DFT results

At the DFT (r2SCAN) level, LiPd2Sn (Fm-3m) shows a volume of 15.6 Å³ per atom. Measurements on LiPd2Sn (Fm-3m) find a volume of 15.36 Å³/atom (diffraction).